First-principles data

GaAl2P3 (P6_3mc, No. 186) by PET-OMat-S (machine-learned potential) => atomic volume 21 A^3/atom
PtCuAl4 (R-3m, No. 166) by r2SCAN meta-GGA => atomic volume 16 A^3/atom
AuPS2 (Cm, No. 8), +2.4% axial strain in the [001] direction by HSE06+D3 => atomic volume 22 A^3/atom
K2CaI2Br2 (Cm) by DFT (PBEsol) => atomic volume 36 A^3/atom
AlB2-type zirconium boride, (10-10) biaxial strain, ε = +1% by SCAN => atomic volume 10 A^3/atom [measured: unstrained ZrB2 (P6/mmm): volume = 10.18 Å³/atom (diffraction)]
GaAl3Sb3As (Pmm2, No. 25) by r2SCAN meta-GGA => atomic volume 28 A^3/atom
CaOsO4 (I41/a) by r2SCAN+rVV10 => atomic volume 13 A^3/atom
LiBiTe2 (R-3m, No. 166) by DFT-LDA => atomic volume 28 A^3/atom
InGa2P2As (I-4m2, No. 119) by PET-OMat-S (machine-learned potential) => atomic volume 24 A^3/atom
BaSrGa2Ge2 (P4mm, No. 99) by r2SCAN+SOC => atomic volume 28 A^3/atom
RbHS (Cmcm), at 4.5 GPa by MS-PBEl => atomic volume 22 A^3/atom
Sr4NiPtCu2P4 (Imm2, No. 44) by HSE06 hybrid DFT => atomic volume 21 A^3/atom
α-anhydrous cadmium sulfate by PET-OMAD-S (machine-learned potential) => atomic volume 12 A^3/atom [measured: volume = 12.12 Å³/atom (diffraction)]
Pd3Te2 (R32) by vdW-DF => atomic volume 24 A^3/atom
Ge2Sb2S2Te3 (R3m) by rVV10 => atomic volume 29 A^3/atom
InSb (Cmcm), +1.2% biaxial strain in the (010) plane by HSE06 hybrid DFT => atomic volume 28 A^3/atom [measured: unstrained InSb (F-43m): volume = 34.12 Å³/atom (diffraction)]
Ti2RuSi2 (Immm, No. 71), (001) biaxial strain, ε = +1.6% by r2SCAN+SOC => atomic volume 15 A^3/atom
ordered Mo2.5W0.5Co (P-4m2, No. 115) by r2SCAN meta-GGA => atomic volume 15 A^3/atom
LiCu2Si (Fm-3m, No. 225), external pressure of 15 GPa by PET-OMAD-S (machine-learned potential) => atomic volume 10 A^3/atom [measured: LiCu2Si (Fm-3m) at ambient pressure: volume = 12.04 Å³/atom (diffraction)]
GeSe (P3m1) by r2SCAN+rVV10 (remark: doubtful: it relaxed to a cell whose proportions differ from the given one's by over 8%) => atomic volume 26 A^3/atom [measured: GeSe (Pnma): volume = 22.91 Å³/atom (diffraction)]
Ti2ZnIn (P4/mmm, No. 123) by HSEsol => atomic volume 17 A^3/atom
TiNi2Al3 (P4/mmm, No. 123) by GAM => atomic volume 13 A^3/atom
TaW2MoP4 (P3m1) by DFT (PBEsol) => atomic volume 15 A^3/atom
BaMg2AsBi (P3m1, No. 156) by PET-MAD-S 1.6 (machine-learned potential) => atomic volume 31 A^3/atom